Relaxed structures from a DFT study of interstitial Ti in Dy2O3 (Ia-3)

They can include metastable forms and reference structures, such as a clean host or a free molecule. Learned potentials proposed many of the starting structures, and made any amorphous part.

A periodic cell (Dy32O48Ti, charge +4), relaxed in r2SCAN with forces of up to 0.14 eV/Å left:
81
Lattice="0 0 -10.5989 0 10.5989 0 10.5989 0 0" pbc="T T T"
Dy 7.905 7.601 -10.597
O 3.829 1.38 -9.569
O 6.775 3.919 -9.574
O 1.482 6.713 -9.538
O 9.123 9.257 -9.403
O 6.673 1.11 -9.164
O 1.002 3.851 -9.246
O 6.316 6.793 -9.223
O 4.256 9.117 -9.231
O 9.901 1.239 -9.093
O 3.896 4.254 -9.12
O 9.179 6.257 -9.139
O 1.286 9.658 -8.975
Dy 5.271 2.709 -8.308
Dy 10.548 7.674 -8.304
Dy 3.193 0 -7.951
Dy 2.337 5.3 -7.95
Dy 7.539 5.3 -7.95
Dy 7.967 10.596 -7.952
Ti 0.118 0.005 -7.944
Dy 10.547 2.933 -7.596
Dy 5.27 7.889 -7.593
O 1.292 0.948 -6.92
O 9.177 4.344 -6.759
O 3.896 6.344 -6.778
O 9.901 9.361 -6.806
O 4.256 1.483 -6.67
O 6.316 3.807 -6.678
O 1.002 6.75 -6.654
O 6.673 9.486 -6.736
O 9.13 1.34 -6.502
O 1.481 3.888 -6.362
O 6.774 6.68 -6.327
O 3.829 9.22 -6.332
Dy 2.707 2.354 -5.273
Dy 7.905 2.997 -5.303
Dy 5.28 5.308 -5.287
Dy 2.627 7.627 -5.291
Dy 10.593 5.298 -5.227
Dy 7.87 8.239 -5.216
Dy 5.271 10.585 -5.24
Dy 10.509 0.099 -4.993
O 6.806 1.352 -4.281
O 3.791 3.926 -4.264
O 9.095 6.672 -4.25
O 1.445 9.284 -4.242
O 1.095 1.564 -3.93
O 9.527 3.773 -3.936
O 4.231 6.805 -3.925
O 6.344 9.067 -3.914
O 3.942 1.056 -3.798
O 6.667 4.251 -3.821
O 1.369 6.355 -3.795
O 9.181 9.528 -3.771
Dy 5.294 2.682 -2.993
Dy 0.003 7.899 -2.986
Dy 7.55 0 -2.65
Dy 2.985 5.299 -2.651
Dy 8.258 5.299 -2.651
Dy 2.368 0.001 -2.65
Dy 0.004 2.7 -2.315
Dy 5.294 7.917 -2.309
O 9.183 1.07 -1.53
O 1.369 4.246 -1.506
O 6.666 6.346 -1.482
O 3.942 9.542 -1.504
O 6.345 1.532 -1.387
O 4.231 3.794 -1.376
O 9.528 6.825 -1.366
O 1.095 9.036 -1.371
O 1.445 1.316 -1.058
O 9.095 3.927 -1.051
O 3.79 6.674 -1.04
O 6.803 9.246 -1.021
Dy 10.51 10.498 -0.302
Dy 5.271 0.015 -0.062
Dy 7.873 2.358 -0.084
Dy 10.593 5.303 -0.074
Dy 2.627 2.973 -0.01
Dy 5.28 5.29 -0.016
Dy 2.707 8.245 -0.029

A periodic cell (Dy32O48Ti, charge +2, atomic moments summing to 1.8 μB), relaxed in r2SCAN with forces of up to 0.15 eV/Å left:
81
Lattice="0 0 -10.5989 0 10.5989 0 10.5989 0 0" pbc="T T T"
Dy 0.038 5.283 -10.59
O 3.816 1.378 -9.575
O 6.771 3.925 -9.609
O 1.533 6.664 -9.546
O 8.97 9.199 -9.416
O 4.224 9.09 -9.252
O 9.548 1.518 -9.235
O 1.066 3.793 -9.219
O 6.497 6.93 -9.212
O 6.663 1.079 -9.105
O 3.941 4.283 -9.125
O 1.378 9.598 -9.146
O 9.212 6.485 -8.967
Dy 5.27 2.655 -8.312
Dy 0.187 7.966 -8.273
Dy 2.994 0.024 -7.975
Dy 7.642 5.118 -7.978
Ti 7.957 7.944 -7.956
Dy 8.275 0.171 -7.934
Dy 2.325 5.263 -7.937
Dy 0.049 2.632 -7.6
Dy 5.131 7.921 -7.639
O 6.703 9.403 -6.943
O 1.378 1.004 -6.787
O 9.255 4.209 -6.808
O 3.94 6.288 -6.767
O 4.253 1.493 -6.693
O 6.37 3.77 -6.677
O 1.094 6.796 -6.66
O 9.418 8.956 -6.7
O 6.946 6.689 -6.495
O 3.784 9.221 -6.366
O 9.148 1.363 -6.302
O 1.503 3.909 -6.337
Dy 5.28 0.004 -5.322
Dy 2.655 2.29 -5.301
Dy 7.979 2.977 -5.275
Dy 0.013 5.29 -5.303
Dy 5.325 5.265 -5.296
Dy 2.67 7.586 -5.266
Dy 0.019 10.577 -5.279
Dy 7.937 8.26 -5.128
O 6.788 1.363 -4.297
O 3.838 3.921 -4.283
O 1.507 9.205 -4.251
O 9.108 6.647 -4.22
O 1.034 1.465 -3.934
O 9.579 3.8 -3.922
O 4.299 6.773 -3.938
O 6.304 9.131 -3.937
O 3.936 1.018 -3.835
O 6.697 4.238 -3.807
O 1.394 6.323 -3.812
O 9.238 9.532 -3.782
Dy 5.303 2.64 -3.01
Dy 0.041 7.924 -2.989
Dy 2.305 -0.001 -2.653
Dy 7.602 0.034 -2.669
Dy 3.013 5.287 -2.66
Dy 8.315 5.254 -2.644
Dy 0.015 2.647 -2.303
Dy 5.277 7.962 -2.323
O 9.22 1.049 -1.506
O 1.381 4.27 -1.478
O 6.68 6.354 -1.531
O 3.924 9.562 -1.5
O 6.339 1.488 -1.391
O 4.285 3.823 -1.379
O 9.613 6.754 -1.375
O 1.02 9.113 -1.374
O 3.811 6.68 -1.062
O 6.81 9.239 -1.094
O 1.48 1.366 -1.03
O 9.129 3.925 -1.016
Dy 7.98 7.627 -0.185
Dy 10.591 0.021 -0.017
Dy 7.939 2.31 -0.038
Dy 2.664 2.997 -0.013
Dy 5.299 5.309 -0.033
Dy 2.648 8.298 -0.046
Dy 5.306 10.595 -0.01

A periodic cell (Dy32O48Ti, atomic moments summing to 1.8 μB), relaxed in r2SCAN with forces of up to 0.10 eV/Å left:
81
Lattice="0 0 -10.5989 0 10.5989 0 10.5989 0 0" pbc="T T T"
Dy 10.574 0.001 -10.584
Dy 10.593 5.306 -10.566
Dy 5.308 10.589 -10.587
O 3.806 1.382 -9.564
O 6.758 3.902 -9.593
O 1.535 6.658 -9.552
O 9.068 9.211 -9.452
O 9.546 1.525 -9.234
O 1.052 3.802 -9.217
O 6.447 6.806 -9.215
O 4.214 9.111 -9.248
O 6.653 1.081 -9.102
O 3.928 4.271 -9.114
O 9.209 6.451 -9.071
O 1.38 9.597 -9.128
Dy 5.271 2.657 -8.298
Dy 0.119 7.951 -8.261
Dy 2.98 0.022 -7.963
Dy 7.634 5.173 -7.975
Dy 8.264 0.124 -7.922
Dy 2.319 5.275 -7.934
Ti 7.949 7.948 -7.949
Dy 0.027 2.64 -7.599
Dy 5.179 7.944 -7.636
O 1.371 1.026 -6.782
O 9.245 4.216 -6.795
O 3.919 6.299 -6.769
O 6.688 9.445 -6.827
O 4.247 1.495 -6.68
O 6.352 3.772 -6.663
O 9.451 9.09 -6.682
O 1.085 6.785 -6.649
O 6.829 6.684 -6.445
O 9.139 1.395 -6.304
O 1.492 3.916 -6.332
O 3.764 9.238 -6.345
Dy 2.651 2.298 -5.29
Dy 7.961 2.982 -5.274
Dy 5.324 5.296 -5.313
Dy 10.589 5.307 -5.31
Dy 2.662 7.598 -5.276
Dy 5.304 10.59 -5.331
Dy 10.593 10.577 -5.298
Dy 7.946 8.272 -5.175
O 6.786 1.374 -4.265
O 3.819 3.926 -4.266
O 9.106 6.655 -4.211
O 1.496 9.214 -4.244
O 1.036 1.482 -3.925
O 9.564 3.807 -3.919
O 4.276 6.783 -3.93
O 6.312 9.124 -3.919
O 3.929 1.035 -3.814
O 6.681 4.251 -3.8
O 1.382 6.332 -3.807
O 9.234 9.538 -3.771
Dy 5.293 2.649 -2.998
Dy 0.03 7.932 -2.98
Dy 7.598 0.029 -2.659
Dy 2.3 0.005 -2.65
Dy 2.999 5.292 -2.648
Dy 8.299 5.268 -2.639
Dy 0.005 2.648 -2.3
Dy 5.269 7.963 -2.318
O 9.216 1.046 -1.498
O 1.37 4.262 -1.484
O 6.663 6.357 -1.527
O 3.917 9.563 -1.491
O 6.333 1.49 -1.379
O 4.262 3.816 -1.373
O 9.585 6.771 -1.379
O 1.022 9.112 -1.368
O 3.802 6.682 -1.055
O 6.791 9.241 -1.087
O 1.48 1.371 -1.031
O 9.111 3.923 -1.033
Dy 7.951 7.624 -0.124
Dy 7.936 2.315 -0.024
Dy 2.648 2.999 -0.008
Dy 5.304 5.319 0
Dy 2.637 8.298 -0.022

A periodic cell (Dy32O48Ti, charge -2), relaxed in r2SCAN with forces of up to 0.14 eV/Å left:
81
Lattice="0 0 -10.5989 0 10.5989 0 10.5989 0 0" pbc="T T T"
Dy 5.318 5.336 -10.577
Dy 10.58 5.319 -10.562
Dy 10.563 10.577 -10.58
Dy 5.361 10.539 -10.536
O 3.816 1.377 -9.559
O 6.774 3.917 -9.598
O 1.534 6.646 -9.559
O 9.13 9.202 -9.476
O 9.554 1.531 -9.253
O 1.055 3.791 -9.22
O 6.427 6.772 -9.2
O 4.171 9.104 -9.241
O 6.653 1.128 -9.101
O 3.922 4.263 -9.116
O 9.203 6.425 -9.131
O 1.383 9.599 -9.122
Dy 5.281 2.674 -8.295
Dy 0.071 7.925 -8.252
Dy 2.978 0.02 -7.963
Dy 8.252 0.069 -7.969
Dy 7.647 5.229 -7.923
Dy 2.321 5.277 -7.934
Ti 7.949 7.95 -7.949
Dy 0.019 2.623 -7.603
Dy 5.224 7.966 -7.642
O 1.377 1.034 -6.781
O 9.244 4.163 -6.798
O 3.916 6.295 -6.774
O 6.692 9.47 -6.772
O 4.245 1.506 -6.678
O 1.134 6.794 -6.656
O 9.471 9.129 -6.697
O 6.342 3.766 -6.644
O 6.762 6.696 -6.421
O 9.125 1.38 -6.298
O 1.482 3.921 -6.339
O 3.764 9.25 -6.338
Dy 10.529 5.364 -5.368
Dy 2.648 2.308 -5.291
Dy 7.964 2.974 -5.277
Dy 5.335 5.319 -5.317
Dy 2.671 7.601 -5.282
Dy 5.318 10.576 -5.334
Dy 10.58 10.559 -5.319
Dy 7.972 8.247 -5.23
O 6.781 1.375 -4.262
O 3.808 3.924 -4.253
O 9.102 6.652 -4.163
O 1.508 9.218 -4.243
O 1.044 1.487 -3.926
O 9.557 3.814 -3.923
O 4.261 6.782 -3.921
O 6.301 9.121 -3.918
O 3.927 1.045 -3.808
O 6.677 4.242 -3.792
O 1.375 6.341 -3.816
O 9.253 9.554 -3.765
Dy 5.292 2.647 -2.988
Dy 0.02 7.932 -2.976
Dy 7.603 0.016 -2.674
Dy 2.988 5.292 -2.651
Dy 2.309 0.005 -2.648
Dy 8.294 5.279 -2.624
Dy 0.006 2.65 -2.311
Dy 5.278 7.964 -2.322
O 9.219 1.054 -1.506
O 1.371 4.252 -1.49
O 6.644 6.342 -1.533
O 3.923 9.556 -1.482
O 6.339 1.483 -1.375
O 4.255 3.811 -1.372
O 9.598 6.773 -1.381
O 1.039 9.113 -1.376
O 3.791 6.679 -1.055
O 6.794 9.245 -1.129
O 1.49 1.373 -1.045
O 9.117 3.921 -1.036
Dy 7.929 7.646 -0.071
Dy 7.933 2.324 -0.021
Dy 2.651 2.989 -0.007
Dy 2.628 8.296 -0.014

A periodic cell (Dy32O48Ti, charge -1, atomic moments summing to 0.7 μB), relaxed in r2SCAN with forces of up to 0.13 eV/Å left:
81
Lattice="0 0 -10.5989 0 10.5989 0 10.5989 0 0" pbc="T T T"
Dy 5.315 5.34 -10.585
Dy 10.586 5.316 -10.558
Dy 5.319 10.579 -10.579
Dy 10.553 10.58 -10.582
O 3.807 1.381 -9.565
O 6.76 3.909 -9.6
O 1.542 6.654 -9.555
O 9.08 9.213 -9.443
O 9.551 1.537 -9.242
O 1.056 3.798 -9.213
O 6.448 6.812 -9.216
O 4.207 9.11 -9.247
O 6.649 1.09 -9.108
O 3.924 4.265 -9.111
O 9.215 6.446 -9.082
O 1.386 9.6 -9.135
Dy 5.277 2.663 -8.3
Dy 0.105 7.956 -8.261
Dy 2.98 0.02 -7.964
Dy 7.635 5.195 -7.962
Dy 8.262 0.102 -7.935
Dy 2.319 5.277 -7.933
Ti 7.949 7.948 -7.948
Dy 0.022 2.635 -7.598
Dy 5.193 7.939 -7.635
O 1.375 1.032 -6.786
O 9.249 4.206 -6.789
O 3.913 6.296 -6.761
O 6.682 9.449 -6.816
O 4.243 1.499 -6.684
O 6.346 3.76 -6.655
O 1.092 6.786 -6.65
O 9.449 9.084 -6.681
O 6.817 6.683 -6.453
O 9.138 1.388 -6.297
O 1.492 3.916 -6.332
O 3.757 9.242 -6.342
Dy 2.651 2.298 -5.289
Dy 7.965 2.979 -5.278
Dy 5.344 5.315 -5.314
Dy 10.578 5.318 -5.318
Dy 2.662 7.597 -5.276
Dy 5.311 10.58 -5.339
Dy 10.582 10.556 -5.312
Dy 7.939 8.262 -5.195
O 6.786 1.374 -4.266
O 3.816 3.926 -4.262
O 9.111 6.65 -4.205
O 1.5 9.212 -4.242
O 1.037 1.483 -3.926
O 9.565 3.806 -3.918
O 4.265 6.786 -3.924
O 6.298 9.135 -3.911
O 3.927 1.039 -3.814
O 6.686 4.242 -3.799
O 1.382 6.331 -3.807
O 9.243 9.551 -3.757
Dy 5.292 2.65 -3
Dy 0.021 7.932 -2.98
Dy 7.597 0.021 -2.663
Dy 2.297 0.007 -2.65
Dy 3.001 5.29 -2.648
Dy 8.3 5.276 -2.635
Dy 0.006 2.647 -2.298
Dy 5.277 7.964 -2.318
O 9.211 1.055 -1.499
O 1.371 4.258 -1.485
O 6.654 6.345 -1.541
O 3.917 9.565 -1.491
O 6.332 1.491 -1.38
O 4.261 3.815 -1.372
O 9.6 6.761 -1.387
O 1.034 9.109 -1.374
O 3.799 6.684 -1.056
O 6.786 9.246 -1.093
O 1.483 1.371 -1.036
O 9.111 3.923 -1.032
Dy 7.958 7.634 -0.103
Dy 7.933 2.318 -0.02
Dy 2.648 2.999 -0.009
Dy 2.637 8.299 -0.021

A periodic cell (Dy32O48Ti, charge +1, atomic moments summing to 2.6 μB), relaxed in r2SCAN with forces of up to 0.15 eV/Å left:
81
Lattice="0 0 -10.5989 0 10.5989 0 10.5989 0 0" pbc="T T T"
Dy 0.017 5.295 -10.589
O 3.816 1.376 -9.571
O 6.78 3.912 -9.596
O 1.531 6.661 -9.551
O 9.074 9.203 -9.457
O 4.227 9.095 -9.251
O 9.554 1.515 -9.239
O 1.062 3.795 -9.225
O 6.456 6.828 -9.215
O 6.664 1.074 -9.109
O 3.938 4.27 -9.119
O 9.217 6.443 -9.072
O 1.391 9.584 -9.135
Dy 5.281 2.651 -8.308
Dy 0.146 7.952 -8.278
Dy 2.994 0.018 -7.97
Dy 7.636 5.158 -7.965
Ti 7.957 7.945 -7.956
Dy 8.281 0.131 -7.947
Dy 2.325 5.269 -7.942
Dy 0.038 2.636 -7.604
Dy 5.171 7.935 -7.633
O 1.381 1.017 -6.793
O 9.254 4.213 -6.804
O 3.927 6.302 -6.776
O 6.699 9.445 -6.839
O 4.257 1.492 -6.687
O 6.364 3.772 -6.674
O 1.092 6.792 -6.661
O 9.46 9.059 -6.697
O 6.841 6.685 -6.456
O 3.786 9.225 -6.36
O 9.138 1.376 -6.316
O 1.503 3.911 -6.342
Dy 2.658 2.292 -5.297
Dy 7.974 2.979 -5.282
Dy 0.004 5.3 -5.314
Dy 5.326 5.287 -5.306
Dy 2.667 7.591 -5.277
Dy 0.008 10.576 -5.3
Dy 5.3 10.591 -5.322
Dy 7.95 8.264 -5.17
O 6.794 1.365 -4.284
O 3.83 3.921 -4.277
O 1.506 9.21 -4.255
O 9.112 6.647 -4.225
O 1.039 1.473 -3.934
O 9.574 3.801 -3.924
O 4.286 6.779 -3.934
O 6.319 9.121 -3.925
O 3.937 1.024 -3.825
O 6.691 4.242 -3.809
O 1.392 6.328 -3.813
O 9.241 9.538 -3.785
Dy 5.3 2.643 -3.008
Dy 0.033 7.928 -2.99
Dy 2.307 0.002 -2.655
Dy 7.606 0.023 -2.665
Dy 3.011 5.284 -2.658
Dy 8.311 5.265 -2.648
Dy 0.018 2.645 -2.305
Dy 5.285 7.957 -2.322
O 9.226 1.045 -1.504
O 1.381 4.264 -1.487
O 6.677 6.348 -1.528
O 3.926 9.557 -1.5
O 6.343 1.487 -1.389
O 4.28 3.814 -1.379
O 9.598 6.764 -1.388
O 1.033 9.106 -1.378
O 3.812 6.675 -1.058
O 6.806 9.238 -1.089
O 1.489 1.365 -1.036
O 9.123 3.922 -1.029
Dy 7.966 7.622 -0.143
Dy 10.591 0 -0.006
Dy 7.944 2.309 -0.031
Dy 2.661 2.995 -0.017
Dy 5.31 5.311 -0.013
Dy 2.651 8.294 -0.035
Dy 5.315 10.586 0

A periodic cell (Dy32O48Ti, charge +3, atomic moments summing to 0.9 μB), relaxed in r2SCAN with forces of up to 0.12 eV/Å left:
81
Lattice="0 0 -10.5989 0 10.5989 0 10.5989 0 0" pbc="T T T"
O 3.823 1.386 -9.578
O 6.784 3.965 -9.607
O 1.547 6.654 -9.542
O 8.922 9.172 -9.393
O 4.199 9.097 -9.256
O 9.538 1.508 -9.238
O 1.07 3.78 -9.219
O 6.59 7.116 -9.162
O 6.654 1.102 -9.106
O 3.948 4.294 -9.137
O 1.369 9.607 -9.145
O 9.216 6.532 -8.924
Dy 5.267 2.673 -8.306
Dy 0.252 7.943 -8.274
Dy 2.988 0.048 -7.983
Dy 8.241 0.186 -7.958
Dy 7.678 5.1 -7.955
Ti 7.958 7.943 -7.956
Dy 2.331 5.24 -7.929
Dy 0.051 2.614 -7.606
Dy 5.066 7.944 -7.637
O 6.701 9.354 -6.988
O 1.371 0.994 -6.774
O 9.264 4.185 -6.806
O 3.949 6.279 -6.766
O 4.249 1.507 -6.692
O 6.381 3.779 -6.674
O 1.12 6.79 -6.656
O 9.326 8.768 -6.75
O 6.994 6.714 -6.519
O 3.77 9.232 -6.37
O 9.134 1.322 -6.304
O 1.496 3.901 -6.334
Dy 5.263 0.014 -5.313
Dy 2.655 2.299 -5.3
Dy 7.978 2.966 -5.273
Dy 0.015 5.284 -5.301
Dy 5.32 5.253 -5.289
Dy 0.032 0 -5.246
Dy 2.673 7.584 -5.249
Dy 7.906 8.225 -5.058
O 6.773 1.365 -4.304
O 3.841 3.924 -4.283
O 1.509 9.208 -4.251
O 9.099 6.631 -4.198
O 1.027 1.456 -3.935
O 9.579 3.791 -3.924
O 4.309 6.769 -3.935
O 6.28 9.143 -3.93
O 3.932 1.018 -3.839
O 6.696 4.233 -3.804
O 1.394 6.322 -3.815
O 9.229 9.524 -3.801
Dy 5.301 2.639 -3.009
Dy 0.049 7.92 -2.997
Dy 7.601 0.054 -2.676
Dy 3.007 5.289 -2.666
Dy 8.316 5.234 -2.638
Dy 2.311 10.596 -2.647
Dy 0.018 2.65 -2.304
Dy 5.268 7.966 -2.315
O 9.221 1.055 -1.51
O 1.386 4.269 -1.474
O 6.687 6.361 -1.512
O 3.924 9.564 -1.498
O 6.338 1.497 -1.39
O 4.291 3.832 -1.378
O 9.637 6.742 -1.381
O 1.009 9.117 -1.377
O 3.808 6.678 -1.061
O 6.818 9.255 -1.115
O 1.478 1.363 -1.03
O 9.144 3.923 -1.009
Dy 8.009 7.66 -0.255
Dy 5.286 5.286 -0.067
Dy 2.645 8.302 -0.063
Dy -0.001 0.034 -0.024
Dy 5.303 0.004 -0.013
Dy 7.939 2.321 -0.04
Dy 2.664 2.989 -0.013
Dy 0.056 5.272 0.001

A periodic cell (Dy32O48Ti, charge +4), relaxed in r2SCAN with forces of up to 0.14 eV/Å left:
81
Lattice="0 0 -10.5989 0 10.5989 0 10.5989 0 0" pbc="T T T"
Dy 10.509 5.32 -10.583
Dy 7.925 7.588 -10.597
Dy 10.561 10.508 -10.561
Dy 5.293 10.569 -10.589
Dy 7.96 2.279 -10.543
Dy 5.321 5.299 -10.527
Dy 2.656 8.252 -10.547
Dy 2.624 2.898 -10.337
O 1.445 6.648 -9.6
O 9.111 9.204 -9.572
O 3.783 1.316 -9.472
O 6.796 3.894 -9.536
O 0.959 3.814 -9.265
O 9.579 1.444 -9.232
O 6.31 6.75 -9.224
O 4.251 9.087 -9.212
O 6.669 1.013 -9.107
O 3.92 4.206 -9.092
O 9.206 6.307 -9.129
O 1.367 9.518 -9.086
Dy 5.332 2.606 -8.273
Dy 10.578 7.921 -8.292
Dy 2.28 5.336 -7.98
Dy 8.272 10.577 -7.958
Dy 7.59 5.282 -7.939
Dy 2.984 10.522 -7.922
Dy 10.531 2.654 -7.628
Dy 5.284 7.938 -7.607
O 1.344 1.054 -6.807
O 9.194 4.248 -6.791
O 3.895 6.341 -6.813
O 6.656 9.553 -6.77
O 6.281 3.815 -6.667
O 1.013 6.772 -6.688
O 9.553 9.108 -6.676
O 4.305 1.444 -6.641
O 9.067 1.366 -6.362
O 1.481 3.944 -6.433
O 6.75 6.655 -6.326
O 3.817 9.212 -6.3
Dy 2.643 2.363 -5.573
Dy 7.902 2.982 -5.356
Dy 2.607 7.607 -5.351
Dy 10.539 10.558 -5.375
Dy 5.297 5.35 -5.338
Dy 10.574 5.288 -5.308
Dy 7.937 8.272 -5.303
Dy 5.352 10.541 -5.318
O 9.09 6.669 -4.27
O 1.447 9.244 -4.323
O 6.789 1.343 -4.225
O 3.452 3.842 -4.012
O 9.449 3.783 -3.964
O 1.276 1.823 -3.856
O 4.207 6.788 -3.938
O 6.343 9.066 -3.914
O 6.618 4.302 -3.834
O 1.319 6.412 -3.801
O 9.214 9.579 -3.838
O 3.837 1.277 -3.488
Dy 10.525 7.96 -3.002
Dy 5.548 2.638 -2.917
Ti 2.627 2.636 -2.664
Dy 8.253 5.332 -2.676
Dy 2.367 10.314 -2.658
Dy 2.901 5.549 -2.638
Dy 7.609 10.528 -2.627
Dy 10.312 2.624 -2.382
Dy 5.338 7.901 -2.299
O 1.422 3.99 -1.831
O 9.242 0.958 -1.466
O 6.649 6.281 -1.464
O 3.945 9.452 -1.499
O 3.986 3.461 -1.449
O 9.519 6.795 -1.388
O 1.058 9.074 -1.363
O 1.812 1.425 -1.3
O 6.41 1.478 -1.337
O 9.072 3.919 -1.076
O 3.819 6.622 -0.976
O 6.775 9.191 -1.032

A periodic cell (Dy32O48Ti, charge +3, atomic moments summing to 1 μB), relaxed in r2SCAN with forces of up to 0.23 eV/Å left:
81
Lattice="0 0 -10.5989 0 10.5989 0 10.5989 0 0" pbc="T T T"
Dy 7.949 2.288 -10.584
Dy 2.65 2.947 -10.582
Dy 5.355 5.286 -10.589
Dy 10.542 5.286 -10.578
Dy 7.949 7.615 -10.583
Dy 2.651 8.332 -10.584
Dy 5.315 10.59 -10.57
Dy 10.583 10.591 -10.597
O 1.468 6.695 -9.607
O 3.824 1.379 -9.541
O 6.802 3.914 -9.542
O 9.12 9.206 -9.533
O 9.562 1.485 -9.207
O 1.058 3.79 -9.187
O 6.345 6.783 -9.214
O 4.269 9.096 -9.199
O 6.677 1.047 -9.077
O 3.942 4.266 -9.134
O 9.237 6.346 -9.056
O 1.376 9.563 -9.088
Dy 5.309 2.658 -8.263
Dy 0.011 7.968 -8.275
Dy 2.293 5.314 -8.17
Dy 3.003 0.023 -7.98
Dy 7.607 5.276 -7.984
Dy 8.292 10.58 -7.959
Dy 10.584 2.595 -7.623
Dy 5.343 7.963 -7.617
O 1.375 1.042 -6.761
O 9.208 4.186 -6.842
O 6.676 9.525 -6.816
O 4.26 1.489 -6.664
O 6.361 3.821 -6.61
O 3.873 6.056 -6.604
O 1.203 6.758 -6.616
O 9.59 9.08 -6.633
O 6.843 6.688 -6.352
O 3.861 9.242 -6.395
O 9.095 1.339 -6.34
O 1.563 4.016 -6.255
Dy 10.313 5.351 -5.374
Dy 5.346 0.026 -5.31
Dy 10.551 0.026 -5.259
Dy 2.647 2.184 -5.283
Dy 7.949 2.914 -5.282
Ti 2.651 5.308 -5.28
Dy 2.648 7.913 -5.283
Dy 7.949 8.335 -5.286
Dy 5.586 5.35 -5.194
O 3.729 4.011 -4.304
O 6.801 1.338 -4.23
O 9.052 6.69 -4.214
O 1.437 9.244 -4.171
O 9.537 3.823 -3.958
O 1.424 6.065 -3.962
O 4.094 6.752 -3.957
O 1.037 1.487 -3.903
O 6.308 9.079 -3.936
O 3.922 1.041 -3.809
O 9.22 9.524 -3.754
O 6.688 4.185 -3.725
Dy 10.556 7.961 -2.953
Dy 5.314 2.594 -2.947
Dy 2.296 0.024 -2.587
Dy 8.288 5.274 -2.585
Dy 7.604 10.583 -2.61
Dy 3.005 5.31 -2.398
Dy 10.588 2.657 -2.305
Dy 5.288 7.97 -2.293
O 9.221 1.045 -1.491
O 6.661 6.348 -1.513
O 3.923 9.564 -1.481
O 6.334 1.485 -1.36
O 4.243 3.789 -1.378
O 1.357 4.264 -1.434
O 9.552 6.782 -1.356
O 1.032 9.096 -1.368
O 1.475 1.379 -1.025
O 9.096 3.913 -1.027
O 3.833 6.696 -0.966
O 6.778 9.205 -1.037

A periodic cell (Dy32O48Ti, charge +4), relaxed in r2SCAN with forces of up to 0.11 eV/Å left:
81
Lattice="0 0 -10.5989 0 10.5989 0 10.5989 0 0" pbc="T T T"
O 3.818 1.381 -9.576
O 6.774 3.954 -9.628
O 1.515 6.656 -9.531
O 4.18 9.094 -9.268
O 8.782 9.15 -9.309
O 9.534 1.499 -9.243
O 1.071 3.779 -9.221
O 6.605 7.119 -9.163
O 6.646 1.122 -9.106
O 3.942 4.293 -9.143
O 1.348 9.615 -9.141
O 9.165 6.59 -8.78
Dy 5.252 2.672 -8.308
Dy 0.276 7.953 -8.224
Dy 2.982 0.046 -7.98
Dy 7.69 5.027 -7.966
Ti 7.959 7.943 -7.956
Dy 8.228 0.261 -7.945
Dy 2.337 5.241 -7.932
Dy 5.042 7.933 -7.687
Dy 0.067 2.615 -7.604
O 6.752 9.297 -7.13
O 1.376 0.993 -6.769
O 9.272 4.165 -6.806
O 3.97 6.272 -6.771
O 4.248 1.508 -6.691
O 6.384 3.788 -6.67
O 9.312 8.768 -6.749
O 7.134 6.737 -6.602
O 1.138 6.793 -6.643
O 3.802 9.23 -6.381
O 9.144 1.334 -6.284
O 1.501 3.906 -6.336
Dy 5.237 0.033 -5.288
Dy 2.651 2.301 -5.303
Dy 7.982 2.967 -5.255
Dy 5.29 5.222 -5.268
Dy 0.018 5.285 -5.298
Dy 0.048 0.013 -5.235
Dy 2.688 7.591 -5.249
Dy 7.949 8.212 -5.039
O 6.772 1.361 -4.307
O 3.839 3.917 -4.279
O 9.109 6.63 -4.178
O 1.523 9.208 -4.244
O 6.286 9.128 -3.968
O 1.037 1.464 -3.93
O 9.578 3.802 -3.919
O 4.308 6.756 -3.939
O 3.933 1.021 -3.836
O 6.694 4.232 -3.793
O 1.397 6.324 -3.815
O 9.245 9.518 -3.8
Dy 5.306 2.635 -2.999
Dy 0.061 7.919 -2.979
Dy 7.606 0.051 -2.685
Dy 3.001 5.291 -2.665
Dy 8.311 5.236 -2.627
Dy 2.317 10.595 -2.648
Dy 0.013 2.651 -2.314
Dy 5.257 7.966 -2.334
O 9.223 1.055 -1.521
O 1.385 4.266 -1.477
O 6.672 6.368 -1.513
O 3.921 9.562 -1.498
O 6.339 1.485 -1.394
O 4.282 3.823 -1.383
O 1.01 9.13 -1.374
O 9.631 6.758 -1.345
O 3.795 6.678 -1.068
O 6.808 9.256 -1.135
O 1.48 1.369 -1.034
O 9.145 3.926 -1.007
Dy 7.968 7.674 -0.273
Dy 7.935 2.32 -0.059
Dy 5.27 5.274 -0.078
Dy 2.63 8.295 -0.064
Dy 5.301 0.002 -0.015
Dy 0.028 0.065 -0.045
Dy 2.667 2.985 -0.01
Dy 0.081 5.254 -0.026
